Task: estimate the r2SCAN result for thallium perrhenate (I4_1/amd, No. 141).
Answer: volume 19.1 Å³/atom
When TlReO4 (P21/c) is measured, the volume is 18.22 Å³/atom (diffraction).

Q: What does r²SCAN+rVV10 give for Ni10Na3O20 (P-1, No. 2)?
A: The bulk modulus is 75 GPa.